Simulation summary

TiMoS₂Te₂ [No. 156]
functional: PBE+D3(BJ)
lattice constant a: 3.395 Å
lattice constant c: 12.77 Å
density: 6.035 g/cm³
mean distance to the nearest neighbour: 2.521 Å

AuInSSe [R3m]
functional: PBE
lattice constant a: 3.950 Å
lattice constant c: 19.03 Å
density: 8.193 g/cm³
mean distance to the nearest neighbour: 2.749 Å
shortest distance from In to its first shell of neighbours: 2.745 Å
longest distance from In to its first shell of neighbours: 2.859 Å

Zr₃TiO₈ [No. 25]
functional: PBEsol
lattice constant a: 3.536 Å
lattice constant b: 7.079 Å
lattice constant c: 5.181 Å
density: 5.755 g/cm³
mean distance to the nearest neighbour: 2.002 Å

NaLiS2 [P3m1], -1.5% biaxial strain in the (0001) plane
functional: PBEsol
lattice constant a: 4.161 Å
lattice constant c: 9.885 Å
density: 2.107 g/cm³
mean distance to the nearest neighbour: 2.433 Å
shortest distance from Li to its first shell of neighbours: 2.614 Å
longest distance from Li to its first shell of neighbours: 2.719 Å

Mo₅As₄ [No. 87]
functional: PBEsol
lattice constant a: 9.572 Å
lattice constant c: 3.246 Å
density: 8.704 g/cm³
mean distance to the nearest neighbour: 2.512 Å
shortest distance from Mo to its first shell of neighbours: 2.479 Å
longest distance from Mo to its first shell of neighbours: 2.795 Å
measured: a = 9.601, c = 3.278 Å (Ti5Te4 type)

NbCr₂Si₆ [No. 21], biaxially strained by -2% in the (001) plane
functional: PBE
lattice constant a: 4.517 Å
lattice constant b: 7.725 Å
lattice constant c: 6.491 Å
density: 5.358 g/cm³
mean distance to the nearest neighbour: 2.486 Å
shortest distance from Cr to its first shell of neighbours: 2.454 Å

manganese diboride (MnB₂) [No. 191], external pressure of 5 GPa
functional: PBEsol
lattice constant a: 2.973 Å
lattice constant c: 2.853 Å
density: 5.820 g/cm³
mean distance to the nearest neighbour: 1.888 Å
shortest distance from B to its first shell of neighbours: 1.717 Å
longest distance from B to its first shell of neighbours: 1.717 Å
measured: MnB2 (P6/mmm) at ambient pressure: a = 3.009, c = 3.039 Å, density = 5.37 g/cm³ (X-ray density)

Hg₂ZnSe₂Te [No. 71]
functional: PBEsol
lattice constant a: 3.957 Å
lattice constant b: 5.686 Å
lattice constant c: 12.13 Å
density: 9.155 g/cm³
mean distance to the nearest neighbour: 2.773 Å

LiNbO2S [Cc], +0.75% biaxial strain in the (001) plane
functional: PBEsol
lattice constant a: 9.596 Å
lattice constant b: 5.692 Å
lattice constant c: 6.117 Å
density: 4.091 g/cm³
mean distance to the nearest neighbour: 2.007 Å
shortest distance from Nb to its first shell of neighbours: 1.846 Å

In₄GaBi₅ [No. 160], biaxially strained by +1.5% in the (0001) plane
functional: PBE
lattice constant a: 4.864 Å
lattice constant c: 58.04 Å
density: 6.595 g/cm³
mean distance to the nearest neighbour: 2.929 Å
shortest distance from Bi to its first shell of neighbours: 2.804 Å
longest distance from Bi to its first shell of neighbours: 2.974 Å

WMoTe₄ [No. 164], biaxially strained by -0.8% in the (0001) plane
functional: rev-vdW-DF2
lattice constant a: 3.507 Å
lattice constant c: 28.29 Å
density: 8.712 g/cm³
mean distance to the nearest neighbour: 2.729 Å
shortest distance from W to its first shell of neighbours: 2.732 Å
longest distance from W to its first shell of neighbours: 2.732 Å

GeSiO₄ [No. 5]
functional: PBE
lattice constant a: 8.994 Å
lattice constant b: 5.093 Å
lattice constant c: 8.493 Å
density: 2.812 g/cm³
mean distance to the nearest neighbour: 1.682 Å
β of the conventional cell: 91.03 °

GeSSe [P3m1]
functional: PBE+D3(BJ)
lattice constant a: 3.506 Å
lattice constant c: 5.849 Å
density: 4.899 g/cm³
mean distance to the nearest neighbour: 2.480 Å
measured: GeSSe (α): density = 4 g/cm³

Sr₂ZrHfS₆ [No. 164], external pressure of 4.5 GPa
functional: PBEsol
lattice constant a: 6.468 Å
lattice constant c: 5.946 Å
density: 4.914 g/cm³
mean distance to the nearest neighbour: 2.637 Å
mean distance from the Hf site to its 6 nearest neighbours: 2.484 Å

BaLaCoO₄ [No. 41]
functional: PBE+U
lattice constant a: 5.500 Å
lattice constant b: 5.498 Å
lattice constant c: 13.64 Å

t-hafnium(IV) oxide, external pressure of 3 GPa
functional: LDA
lattice constant a: 3.515 Å
lattice constant c: 5.044 Å
density: 11.22 g/cm³
mean distance to the nearest neighbour: 2.050 Å
shortest distance from O to its first shell of neighbours: 2.050 Å
longest distance from O to its first shell of neighbours: 2.522 Å
measured: HfO2 (phase not stated) at ambient pressure: density = 10.2 g/cm³

EuPt₅Sn [No. 148]
functional: PBE+U
lattice constant a: 5.431 Å
lattice constant c: 31.45 Å

aleksite (PbBi₂S₂Te₂)
functional: rVV10
lattice constant a: 4.317 Å
lattice constant c: 40.67 Å
density: 7.167 g/cm³
mean distance to the nearest neighbour: 3.049 Å
measured: a = 4.23, c = 39.83 Å (21-layer polytype); PbBi2S2Te2 (aleksite, trigonal): density = 7.8 g/cm³ (calculated from X-ray cell)

ZnV₂O₄ [No. 141]
functional: PBE
lattice constant a: 5.913 Å
lattice constant c: 8.535 Å
density: 5.146 g/cm³
mean distance to the nearest neighbour: 1.982 Å
shortest distance from V to its first shell of neighbours: 2.015 Å
longest distance from V to its first shell of neighbours: 2.044 Å
measured: a = 5.953, c = 8.374 Å (1.8 K, neutron powder diffraction); ZnV2O4 (Fd-3m): density = 5100 kg/m³

Ga₄Al₂SbPAs₄ [No. 5]
functional: PBEsol
lattice constant a: 5.713 Å
lattice constant b: 17.08 Å
lattice constant c: 5.715 Å
density: 4.678 g/cm³
mean distance to the nearest neighbour: 2.445 Å
β of the conventional cell: 90.01 °

alpha-trisilicon tetranitride [No. 159], biaxially strained by -1% in the (0001) plane
functional: PBEsol
lattice constant a: 7.696 Å
lattice constant c: 5.668 Å
density: 3.205 g/cm³
mean distance to the nearest neighbour: 1.726 Å
shortest distance from Si to its first shell of neighbours: 1.721 Å
longest distance from Si to its first shell of neighbours: 1.748 Å
measured: unstrained Si3N4 (α, P31c): a = 7.759, c = 5.613 Å, density = 3.19 g/cm³

In₂GaAlO₆ [No. 146], external pressure of 6 GPa
functional: PBEsol
lattice constant a: 5.134 Å
lattice constant c: 13.87 Å
density: 6.643 g/cm³
mean distance to the nearest neighbour: 1.944 Å
shortest distance from In to its first shell of neighbours: 2.083 Å
longest distance from In to its first shell of neighbours: 2.274 Å

ScVH₂ [No. 47]
functional: PBEsol
lattice constant a: 2.882 Å
lattice constant b: 3.015 Å
lattice constant c: 4.618 Å
density: 4.051 g/cm³
mean distance to the nearest neighbour: 1.823 Å

In₂Ga₄PAs₅ [No. 6], biaxially strained by +2.4% in the (001) plane
functional: PBE
lattice constant a: 7.356 Å
lattice constant b: 4.242 Å
lattice constant c: 10.02 Å
density: 4.857 g/cm³
mean distance to the nearest neighbour: 2.502 Å
shortest distance from As to its first shell of neighbours: 2.488 Å